Calculated properties

crystal; space group; functional; average volume per atom [Å³/atom]; experiment
tetragonal spinel MnV2O4; I41/amd; r2SCAN+U+rVV10; 11.0; MnV2O4 (Fd-3m): volume 11.04 Å³/atom (diffraction)